With DFT-r2SCAN, we obtain for RuTiAl (space group I4mm, No. 107) an a-axis lattice constant of 3.099 Å, a c of 9.177 Å, a ρ of 6.630 g/cm³, a mean distance to the closest neighbouring atom of 2.611 Å, a shortest Ru–X distance (X in the first shell) of 2.609 Å and a longest Ru–neighbour distance in the first coordination sphere of 2.616 Å.
Calculations on α-TiPt (+4.5% uniaxial strain along [001]) with DFT-r2SCAN yield an a-axis lattice constant of 4.510 Å, a b of 2.755 Å, a c of 5.072 Å, a ρ of 12.81 g/cm³, a mean distance to the closest neighbouring atom of 2.707 Å and a shortest Ti–X distance (X in the first shell) of 2.707 Å. Experimentally, TiPt (Pmma) has a = 4.55 Å (powder, X-ray diffraction, on the paper's own axes).